Simulation summary

Calculations on TiHf2NbO8 (space group Cmmm) (+2.4% (001) biaxial strain) with PBEsol yield a lattice constant a of 6.860 Å, a lattice constant b of 6.924 Å, a lattice constant c of 6.119 Å, a density of 7.149 g/cm³, a mean distance to the nearest neighbour of 2.035 Å and a shortest distance from Hf to its first shell of neighbours of 2.048 Å.
Calculations on Ti3Co2NiSi3 (space group Amm2) with PBE yield a lattice constant a of 3.703 Å, a lattice constant b of 10.44 Å, a lattice constant c of 6.075 Å, a density of 5.718 g/cm³, a mean distance to the nearest neighbour of 2.415 Å and a shortest distance from Ti to its first shell of neighbours of 2.571 Å.
Calculations on YInGa4Al2N8 (space group Pm) ([100] axis strained uniaxially by +2.4%) with PBEsol yield a lattice constant a of 5.837 Å, a lattice constant b of 3.247 Å, a lattice constant c of 10.54 Å, a density of 5.393 g/cm³, a mean distance to the nearest neighbour of 1.951 Å and a shortest distance from Y to its first shell of neighbours of 2.126 Å.
Experimentally, Ca2FeMoO6 (P21/c) has b = 5.522 Å (295 K, powder diffraction, on the paper's own axes). Calculations on Ca2FeMoO6 double perovskite (-3% (010) biaxial strain) with PBEsol (remark: doubtful) yield a lattice constant a of 5.134 Å, a lattice constant b of 5.535 Å, a lattice constant c of 8.902 Å, a density of 5.253 g/cm³, a mean distance to the nearest neighbour of 1.975 Å and a shortest distance from O to its first shell of neighbours of 1.848 Å.
With r2SCAN, we obtain for SnSiO4 (space group P6_3mc) a lattice constant a of 5.737 Å, a lattice constant c of 9.349 Å, a density of 2.627 g/cm³ and a mean distance to the nearest neighbour of 1.657 Å.
Calculations on YSbTe4 (space group P-6m2) (at p = 4.5 GPa) with PBE yield a lattice constant a of 4.133 Å, a lattice constant c of 12.25 Å, a density of 6.605 g/cm³, a mean distance to the nearest neighbour of 3.022 Å, a shortest distance from Te to its first shell of neighbours of 2.989 Å and a longest distance from Te to its first shell of neighbours of 3.055 Å.
With r2SCAN, we obtain for ZrTi3O8 (space group P2) a lattice constant a of 4.669 Å, a lattice constant b of 5.563 Å, a lattice constant c of 4.978 Å, a density of 4.662 g/cm³, a mean distance to the nearest neighbour of 1.890 Å and a β of the conventional cell of 91.22 °.
Calculations on BaIn2V4O12 (space group I-4) with PBE+U yield a lattice constant a of 8.113 Å and a lattice constant c of 10.97 Å.